* AgRhO3 in R-3: HSE magnitude of the largest Rh magnetic moment within atomic spheres 0.56 μB, magnitude of the largest O magnetic moment within atomic spheres 0.32 μB, magnitude of the largest Ag magnetic moment within atomic spheres 0.14 μB
* LiTlFeBr4 in I-4: HSE magnitude of the largest Fe magnetic moment within atomic spheres 3.58 μB
* Cu3Sr2BaO6 in P4/mmm: HSE magnitude of the largest Cu magnetic moment within atomic spheres 0.58 μB
* CrKCl2F in P4/mmm: HSE magnitude of the largest Cr magnetic moment within atomic spheres 3.09 μB
* NiCoF4 in Cmmm: HSE magnitude of the largest Co magnetic moment within atomic spheres 2.65 μB, magnitude of the largest Ni magnetic moment within atomic spheres 1.76 μB
* AuFeCl5 in P-1: HSE magnitude of the largest Fe magnetic moment within atomic spheres 3.88 μB, magnitude of the largest Au magnetic moment within atomic spheres 0.24 μB, magnitude of the largest Cl magnetic moment within atomic spheres 0.19 μB
* olivine cobalt(III) phosphate: HSE magnitude of the largest Co magnetic moment within atomic spheres 3.06 μB, magnitude of the largest O magnetic moment within atomic spheres 0.14 μB; vs observed: ordered moment = 3.1 μB (for Co, neutron powder diffraction)
* iron oxyfluoride in Pmmn: HSE magnitude of the largest Fe magnetic moment within atomic spheres 4.02 μB, magnitude of the largest O magnetic moment within atomic spheres 0.18 μB, magnitude of the largest F magnetic moment within atomic spheres 0.15 μB; vs observed: FeOF (P42/mnm): ordered moment = 4.8 μB (for Fe, 4.2 K)
* HfAgGe2O7 in C2: HSE magnitude of the largest Ag magnetic moment within atomic spheres 0.54 μB
* TlWOCl4 in C2/m: HSE magnitude of the largest W magnetic moment within atomic spheres 0.40 μB
* NiLi4Si2O7 in P1: HSE magnitude of the largest Ni magnetic moment within atomic spheres 1.67 μB
* FeCu3O6 in Cmmm: HSE magnitude of the largest Fe magnetic moment within atomic spheres 4.03 μB, magnitude of the largest Cu magnetic moment within atomic spheres 1.07 μB, magnitude of the largest O magnetic moment within atomic spheres 0.26 μB